Simulation summary

- bcc Fe (Im-3m): DFT-PBEsol mean atomic volume 10.8 Å3/atom; vs observed: volume 11.70 Å³/atom (8 K, diffraction)